Calculated properties

| compound | space group | case | functional | remark | result | measured |
|---|---|---|---|---|---|---|
| WSiC2 | R3m | - | PET-MAD-S 1.6 (machine-learned potential) | - | Hill-averaged shear modulus GH 112.6 GPa; Hill Young's modulus EH 291.6 GPa; C11 403.4 GPa; C12 137.5 GPa; C13 141.6 GPa; C33 496.7 GPa | - |
| Bi2FeAlO6 | R3 | +1.2% uniaxial strain along [1-100] | HSE06 | not the ground state | magnetic moment 0.5 μB/atom | - |
| Au3Sn | P-6m2 | under 10 GPa | GGA-PBE | - | theoretical bandgap energy 0.0 eV | - |
| GdRh3B | Pm-3m | -1.2% uniaxial strain along [001] | MACE-MPA-0 (machine-learned potential) | - | strain energy 1.559 meV/atom; longitudinal stress in uniaxial tension (+) or compression (−) -2.779 GPa | - |
| MoP (molybdenum monophosphide) | P63/mmc | -1.5% isotropic strain within the (10-10) plane | PET-MAD-S 1.6 (machine-learned potential) | - | strain energy 9.906 meV/atom; average in-plane normal stress (+ tensile, − compressive) -7.439 GPa | - |
| HfSnO4 | P-4m2 | - | MACE-MPA-0 (machine-learned potential) | - | mean atomic volume 12 Å3/atom | - |
| Sr2TaSnO6 | P4/mmm | at 3 GPa | LAK | doubtful | density of states within about 0.2 eV of the Fermi energy 0.146 states/eV per atom | - |
| PbHg4S5 | Imm2 | +2% isotropic strain within the (100) plane | GGA-PBE | - | a-axis length 4.208 Å; cell parameter along the b axis 22.48 Å; c 6.174 Å; D_calc 6.651 g/cm^3; mean NN distance 2.632 Å; shortest center-to-vertex distance in the S coordination polyhedron 2.593 Å | - |
| ordered Sn0.5Ge0.5S | Pmn21 | - | PBEsol0 | - | theoretical minimum direct band gap 2.198 eV | - |
| Sb2SeTe2 | - | ultrathin sheet, uniaxial Δa/a0 = +3%, with a the shortest lattice vector | PBE+D3(BJ) | - | conduction band minimum below the vacuum level 4.6 eV | - |
| Sr2PbTiO6 | I4/m | - | LDA | - | electron band mass 0.39 m₀ | - |
| TaS2 (tantalum disulphide) | - | ultrathin sheet, biaxially strained in plane by +1% | GGA-PBE | - | work function φ 5.9 eV | - |
| ordered Ge0.4Si0.6 | C2/m | +1% isotropic strain within the (001) plane | GGA-PBEsol | - | hole conductivity effective mass (directional harmonic mean) 0.170 m₀; strain energy 2.207 meV/atom; average in-plane normal stress (+ tensile, − compressive) 1.667 GPa | - |
| Zr2PbSiO8 | I-4 | - | PBE+U | - | theoretical minimum direct band gap 2.005 eV | - |
| RbBr (rubidium bromide) | Pm-3m | applied [001]–[110] shear of +6.75% | LDA | - | theoretical minimum direct band gap 4.261 eV | unstrained RbBr (rock salt, Fm-3m): band gap 7.2 eV (mostly low-temperature values) |
| 1T-titanium(IV) telluride | - | +1.2% [1-100] uniaxial strain | LDA | - | mean atomic volume 26 Å3/atom | unstrained TiTe2 (P-3m1): volume 26.76 Å³/atom (diffraction) |
| NaNO2 (sodium nitrite) | Imm2 | -1.6% [001] uniaxial strain | MACE-MPA-0+D3(BJ) (machine-learned potential) | without LO-TO splitting | highest optical phonon frequency at Γ 1331 cm^-1 | unstrained NaNO2 (Imm2): highest zone-centre phonon 1327 cm⁻¹ (powder, Raman) |
| L12 TaIr3 | Pm-3m | +0.75% biaxial strain in the (001) plane | r²SCAN | - | theoretical bandgap energy 0.0 eV | - |
| PdNiGe2 | Pmc21 | - | GGA-PBE | - | D_calc 8.507 g/cm^3; mean NN distance 2.423 Å; a-axis length 3.543 Å; cell parameter along the b axis 6.107 Å; c 5.600 Å; average distance from the Ge site to its 8 nearest neighbors 2.627 Å | - |
| ordered In0.5Ga0.5P | P3m1 | +2.4% isotropic strain within the (0001) plane | r²SCAN | - | strain energy 12.96 meV/atom; average in-plane normal stress (+ tensile, − compressive) 3.687 GPa | - |
| ordered CaSe0.25Te0.75 | P-4m2 | - | GGA-PBEsol | - | D_calc 3.636 g/cm^3; mean NN distance 2.945 Å; a-axis length 5.436 Å; c 9.615 Å; average distance from the Ca site to its 4 nearest neighbors 2.984 Å | - |
| WVC2 | Pmm2 | +1% biaxial strain in the (001) plane | MACE-MPA-0 (machine-learned potential) | - | strain energy 4.566 meV/atom; average in-plane normal stress (+ tensile, − compressive) 7.355 GPa | - |
| LiNbO3 (lithium metaniobate) | P4/mbm | - | GGA-PBEsol | - | formation energy -2.6 eV atom⁻¹ | LiNbO3 (rhombohedral, R3c): formation enthalpy -1342 kJ/mol (powder, 298 K, oxide melt solution calorimetry with thermochemical cycle) |
| CoPd2Pt | P2/m | - | GGA-PBE | - | theoretical bandgap energy 0.0 eV | - |
| Cs4PbCl6 | R-3c | -0.8% biaxial strain in the (11-20) plane | GGA-PBE | - | electron band mass 1.19 m₀ | - |
| tetragonal molybdenum digermanide | - | +0.5% isotropic strain within the (001) plane | PET-MAD-S 1.6 (machine-learned potential) | - | softest optical mode frequency at q = 0 (negative if unstable) 178.3 cm^-1 | - |
| Sr3Mn2P4 | C2/c | - | GGA-PBE | - | theoretical band gap on the k-point mesh, which may exceed the true gap (0 if below 0.1 eV) 0.00 eV | - |
| ordered W0.75Mo0.25Si2 | Cmmm | +1% isotropic strain within the (100) plane | r²SCAN | - | mean atomic volume 14 Å3/atom | - |
| hexagonal diamond Si | P63/mmc | +0.8% uniaxial strain along [0001] | GW (G0W0@LDA) | - | theoretical bandgap energy 1.1 eV | unstrained Si (4-layer polytype, P63/mmc): band gap 1.2 eV (optical transmission) |
| ordered Na0.5Li0.5VO3 | C2/c | -2% isotropic strain within the (001) plane | GGA-PBEsol | - | strain energy 2.570 meV/atom; average in-plane normal stress (+ tensile, − compressive) -1.279 GPa | - |
| NbV | Pm-3m | - | LDA | without LO-TO splitting | highest optical phonon frequency at Γ 247 cm^-1 | - |
| rock-salt lanthanum monoselenide | - | under 6 GPa | rev-vdW-DF2 | - | density of states within about 0.2 eV of the Fermi energy 0.492 states/eV per atom; mean Fermi velocity ⟨vF⟩ 8.516 10⁵ m/s | - |